First-principles data

## PbGeAs2 (Fdd2)
PET-OMat-S (machine-learned potential) results
remark: doubtful: it relaxed to a cell whose proportions differ from the given one's by over 8%
bulk modulus: 39 GPa

## BaIrSnO6 (P312)
TM results
net magnetization: 0.3 μB per atom

## trigonal Mg6S2SeTe3 (P3m1, #156)
DFT-PBEsol results
atomic volume: 28 Å^3/atom

## Ti7Fe4Co2 (C2/m), at 12 GPa
PET-OMat-S (machine-learned potential) results
atomic volume: 13 Å^3/atom

## orthorhombic LiSb3O4Br2 (Amm2, #38)
optB88-vdW results
calculated direct band gap: 2.536 eV

## tetragonal Zr2PdCu (P4/mmm, #123), +1% uniaxial strain along [110]
PET-OMAD-S (machine-learned potential) results
remark: doubtful: it relaxed to a cell whose proportions differ from the given one's by over 8%
atomic volume: 17 Å^3/atom

## cubic Ba2SrIrSe6 (Fm-3m, #225)
DFT-PBEsol results
atomic volume: 29 Å^3/atom

## HgZnSe2 (Cm)
PET-MAD-S 1.6 (machine-learned potential) results
atomic volume: 26 Å^3/atom

## trigonal Ti3STe5 (P3m1, #156), +3% biaxial strain in the (0001) plane
DFT (LDA) results
electronic DOS in a window of about ±0.2 eV centered on the Fermi energy: 0.532 states/eV per atom

## tetragonal CeNiAs2 (P4/nmm, #129)
PET-OMat-S (machine-learned potential) results
atomic volume: 19 Å^3/atom

## tetragonal K5AgO2Se (P4/mmm, #123)
DFT (r2SCAN) results
remark: doubtful
average electron effective mass: 1.15 m_e

## Pd6AuCu2Sn3 (Pmmm)
DFT (LDA) results
electronic DOS in a window of about ±0.4 eV centered on the Fermi energy: 0.447 states/eV per atom

## TiIr2 (Cmmm)
PET-MAD-S 1.6 (machine-learned potential) results
enthalpy of formation: -0.9 eV/atom

## Ag8Si (I4/mmm)
DFT (r2SCAN) results
electronic DOS in a window of about ±0.2 eV centered on the Fermi energy: 0.246 states/eV per atom

## half-Heusler YNiBi (F-43m, #216), -1% biaxial strain in the (001) plane
HSEsol results
calculated direct band gap: 1.256 eV

## rhombohedral CuAlSe2 (R3m, #160)
optB88-vdW results
atomic volume: 22 Å^3/atom
expt.: CuAlSe2 (I-42d): volume = 21.54 Å³/atom (diffraction)

## tetragonal CaRhN (P42/mmc, #131)
DFT (r2SCAN) results
atomic volume: 16 Å^3/atom

## tetragonal RbCuMnTe2 (I-4m2, #119)
DFT (r2SCAN) results
average electron effective mass: 1.16 m_e

## tetragonal LaWO4 (I41/a, #88)
PET-MAD-S 1.6 (machine-learned potential) results
elastic stiffness constant C44: 42.08 GPa
VRH Poisson's ratio: 0.358
polycrystalline P-wave velocity: 5.054 km/s
v_t (polycrystal): 2.379 km/s
elastic Debye temperature θ_D: 328.8 K

## rhombohedral InNiF6 (R-3, #148), spins alternating (10-11) planes
DFT (r2SCAN) results
electronic DOS in a window of about ±0.4 eV centered on the Fermi energy: 0.326 states/eV per atom
maximum spin magnetic moment on a single atom: 0.958 μ_B

## tetragonal CsK2MnSe4 (I-42m, #121), spins 120° spiral
B1WC results
net magnetization: 0.0 μB per atom

## tetragonal Fe7Co5PtNi (P4mm, #99), at 5 GPa
DFT (r2SCAN) results
atomic volume: 11 Å^3/atom

## monoclinic PdPt4 (C2/m, #12), at 4 GPa
LAK results
electronic DOS in a window of about ±0.2 eV centered on the Fermi energy: 1.737 states/eV per atom

## Ag2Sb2MnSe6 (C2/m)
DFT (LDA) results
net magnetization: 0.3 μB per atom